Computed values

We ran PET-MAD-S 1.6 (machine-learned potential) on AuPd2AgSn2 [P-3m1] and found that its c11 is 126.3 GPa, its c12 is 104.0 GPa, its c13 is 68.16 GPa, its c33 is 174.9 GPa and its c44 is 4.55 GPa. When TiCoCu2 [P4mm, No. 99] is calculated with EAM (force field) (remark: doubtful: it relaxed to a cell whose proportions differ from the given one's by over 8%), the c11 is 111.1 GPa, the c12 is 118.7 GPa, the c13 is 102.7 GPa, the c33 is 125.2 GPa and the c44 is 81.18 GPa. When TiTaCu2 [P-6m2] is calculated with EAM (force field), the c11 is 99.30 GPa, the c12 is 173.6 GPa, the c13 is 55.13 GPa, the c33 is 205.8 GPa and the c44 is 31.77 GPa. When CuNi2Si [Fm-3m, No. 225] is calculated with SevenNet-0 (machine-learned potential), the c11 is 169.9 GPa, the c12 is 177.7 GPa and the c44 is 60.36 GPa. When RhPtTi2 [P4/mmm] is calculated with PET-OMat-S (machine-learned potential) (remark: doubtful: the cell is unstable against strain in DFT), the c11 is 202.4 GPa, the c12 is 212.2 GPa, the c13 is 130.2 GPa, the c33 is 299.2 GPa and the c44 is 42.31 GPa. When LiPdGa2 [Fm-3m, No. 225] is calculated with PET-OMAD-S (machine-learned potential), the c11 is 93.11 GPa, the c12 is 92.98 GPa and the c44 is 63.86 GPa. We ran MACE-MPA-0 (machine-learned potential) on RuAgCu2 [I-4m2, No. 119] and found that its c11 is 142.7 GPa, its c12 is 146.6 GPa, its c13 is 118.8 GPa, its c33 is 184.3 GPa and its c44 is 64.57 GPa. We ran EAM (force field) on WTaCuAl5 [P4/mmm] and found that its c11 is 125.6 GPa, its c12 is 148.9 GPa, its c13 is 102.8 GPa, its c33 is 133.7 GPa and its c44 is 44.24 GPa. We ran MACE-MPA-0 (machine-learned potential) on Ta3Ni [Pm-3m, No. 221] (remark: doubtful: the cell is unstable against strain in DFT) and found that its c11 is 156.0 GPa, its c12 is 171.7 GPa and its c44 is 63.08 GPa. We ran DFT (PBEsol) on YGaN2 [I-42d, No. 122] (remark: doubtful: the cell is unstable against strain in DFT) and found that its c11 is 364.6 GPa, its c12 is 114.1 GPa, its c13 is 105.6 GPa, its c33 is 105.0 GPa and its c44 is 63.20 GPa. We ran PET-MAD-S 1.6 (machine-learned potential) on AuPd2CuSn2 [P-3m1] (remark: doubtful: the cell is unstable against strain in DFT) and found that its c11 is 145.2 GPa, its c12 is 109.1 GPa, its c13 is 75.59 GPa, its c33 is 182.0 GPa and its c44 is 3.06 GPa. We ran DFT (PBEsol) on ScPt2Ga [Fm-3m] (remark: doubtful: the cell is unstable against strain in DFT) and found that its c11 is 155.6 GPa, its c12 is 180.7 GPa and its c44 is 35.55 GPa. When TiTaC [P3m1, No. 156] is calculated with DFT (PBEsol) (remark: doubtful: the cell is unstable against strain in DFT), the c11 is 424.5 GPa, the c12 is 103.8 GPa, the c13 is 91.94 GPa, the c33 is 390.9 GPa and the c44 is -64.51 GPa. We ran PET-MAD-S 1.6 (machine-learned potential) on AuCuIn [F-43m, No. 216] and found that its c11 is 88.26 GPa, its c12 is 90.06 GPa and its c44 is -3.82 GPa. When TiRuCN [P3m1] is calculated with DFT (PBEsol) (remark: doubtful: the cell is unstable against strain in DFT), the c11 is 285.7 GPa, the c12 is 119.9 GPa, the c13 is 18.42 GPa, the c33 is 109.0 GPa and the c44 is -216.7 GPa. When Sr [Fm-3m] is calculated with vdW-DF2, the c11 is 18.04 GPa, the c12 is 19.48 GPa and the c44 is 15.78 GPa. Measurements on it find a C11 of 17 GPa (from measured phonon spectra), a C12 of 12.04 GPa (from measured phonon spectra) and a C44 of 9.9 GPa (from measured phonon spectra). We ran DFT (LDA) on SnMoSe4 [I-4, No. 82] and found that its c11 is 28.67 GPa, its c12 is 14.54 GPa, its c13 is 17.31 GPa, its c33 is 35.70 GPa and its c44 is -11.53 GPa. We ran DFT (PBEsol) on CaC2-I [I4/mmm, No. 139] (at 20 gigapascals) and found that its c11 is 202.7 GPa, its c12 is 126.1 GPa, its c13 is 27.48 GPa, its c33 is 476.2 GPa and its c44 is -6.09 GPa. When KN3 [R-3m] is calculated with SevenNet-l3i5 (machine-learned potential), the c11 is 30.54 GPa, the c12 is 15.62 GPa, the c13 is 15.71 GPa, the c33 is 50.69 GPa and the c44 is 0.04 GPa. When rhombohedral KNbO3 [R3m, No. 160] is calculated with PET-OMat-S (machine-learned potential), the c11 is 185.9 GPa, the c12 is 69.99 GPa, the c13 is 42.65 GPa, the c33 is 184.8 GPa and the c44 is 20.20 GPa. We ran PET-OMat-S (machine-learned potential) on TiGe3 [I4/mmm, No. 139] (remark: doubtful: the cell is unstable against strain in DFT) and found that its c11 is 110.2 GPa, its c12 is 116.7 GPa, its c13 is 43.06 GPa, its c33 is 135.4 GPa and its c44 is -11.52 GPa. When NaAs3 [R-3m, No. 166] is calculated with DFT (LDA) (remark: doubtful: the cell is unstable against strain in DFT), the c11 is 9.72 GPa, the c12 is 32.17 GPa, the c13 is 17.72 GPa, the c33 is 35.64 GPa and the c44 is 1.02 GPa. We ran PET-OMAD-S (machine-learned potential) on KPbAs [P6_3/mmc, No. 194] (remark: doubtful: the cell is unstable against strain in DFT) and found that its c11 is 26.92 GPa, its c12 is 51.62 GPa, its c13 is 5.60 GPa, its c33 is 15.87 GPa and its c44 is 6.02 GPa. We ran MACE-MPA-0 (machine-learned potential) on RhAgCu2 [P4/mmm] and found that its c11 is 245.8 GPa, its c12 is 38.94 GPa, its c13 is 132.3 GPa, its c33 is 180.4 GPa and its c44 is 83.52 GPa. When VWCO [R3m] is calculated with DFT (PBEsol) (remark: doubtful: the cell is unstable against strain in DFT), the c11 is 253.3 GPa, the c12 is 228.1 GPa, the c13 is 88.63 GPa, the c33 is 130.8 GPa and the c44 is -122.4 GPa. When WTiC [R3m, No. 160] is calculated with DFT (PBEsol) (remark: doubtful: the cell is unstable against strain in DFT), the c11 is 370.1 GPa, the c12 is 153.2 GPa, the c13 is 178.3 GPa, the c33 is 360.2 GPa and the c44 is -56.05 GPa. We ran PET-OMat-S (machine-learned potential) on HfTiSi [F-43m] (remark: doubtful: the cell is unstable against strain in DFT) and found that its c11 is 55.22 GPa, its c12 is 93.09 GPa and its c44 is -30.70 GPa. We ran PET-OMAD-S (machine-learned potential) on HfMoC [R3m] and found that its c11 is 320.5 GPa, its c12 is 129.9 GPa, its c13 is 116.1 GPa, its c33 is 314.9 GPa and its c44 is -1.39 GPa. We ran PET-OMat-S (machine-learned potential) on LiPb2Sn [Fm-3m] and found that its c11 is 37.83 GPa, its c12 is 41.96 GPa and its c44 is 8.28 GPa. We ran DFT (PBEsol) on NbRu2Ta [Fm-3m, No. 225] (remark: doubtful: the cell is unstable against strain in DFT) and found that its c11 is 150.6 GPa, its c12 is 322.3 GPa and its c44 is 80.65 GPa. When TaRhW2 [P4/mmm] is calculated with DFT (PBEsol) (remark: doubtful: the cell is unstable against strain in DFT), the c11 is 271.5 GPa, the c12 is 371.0 GPa, the c13 is 230.2 GPa, the c33 is 320.4 GPa and the c44 is 93.68 GPa. When CdAuSn [P63/mmc] is calculated with MACE-MPA-0 (machine-learned potential) (remark: doubtful: the cell is unstable against strain in DFT), the c11 is 15.17 GPa, the c12 is 94.73 GPa, the c13 is 48.04 GPa, the c33 is 79.04 GPa and the c44 is -0.95 GPa.